First-principles data

Formula & Space group & System & Functional & Result & experimental value \\
\hline
V$_{2}$CrC$_{3}$ & P6$_{3}$/mmc, hexagonal & - & PBE & ΔH$_{f}$ -0.28 eV/atom & - \\
CoTl$_{8}$O & R-3m, rhombohedral & double counting: fixed, kelvin: 600 & PBEsol+DMFT at 600 K with a fixed double counting & proportion of states on the magnetic ions at the poorer edge of the DMFT band gap, defined as 0 if the gap is absent or set by a broad band 0.0 % & - \\
Ra$_{3}$PbO$_{5}$ & I4/mcm, tetragonal & - & r2SCAN & mean atomic volume 20.4 Å³/atom & - \\
rubidium lanthanum tantalate (RbLaTa$_{2}$O$_{7}$) & P312, trigonal & no spin & HSE06 & ΔH$_{f}$ -2.90 eV/atom & - \\
Cs4Sn3I2Br10 & P4/m & - & r2SCAN+rVV10 & calculated density 4.51 g/cm^3; E$_{hull}$ (compound itself excluded from the hull) 33 meV atom⁻¹; cohesive energy per atom 2.97 eV/atom; density of states at the Fermi energy 0.17 per eV per atom & - \\
Tl$_{4}$WO$_{5}$ & Pc, monoclinic & - & HSE06 & calculated band-gap energy 2.77 eV & - \\
Mg3Hf2Nb2S8 & Cm & - & HSE06 & calculated band-gap energy 0.70 eV & - \\
La$_{5}$Sn$_{4}$ & P6$_{3}$/mcm, hexagonal & - & PBE & mean atomic volume 32.5 Å³/atom & La5Sn4 (Pnma): volume 32.83 Å³/atom (diffraction) \\
O & R-3 & - & r2SCAN+D4 & net magnetization 0.00 Bohr magnetons per atom & - \\
MoSiN$_{2}$ & I-42d, tetragonal & no spin & r2SCANh & mean atomic volume 10.6 Å³/atom & - \\
aluminum oxyhydroxide (AlO(OH)) & R3m, rhombohedral & - & HSE06+D3 & mean atomic volume 7.7 Å³/atom & AlO(OH) (Pnma): volume 7.37 Å³/atom (diffraction) \\
Cs$_{3}$AgSn$_{4}$ & Imm2, orthorhombic & - & r2SCAN & ΔH$_{f}$ -0.33 eV/atom & - \\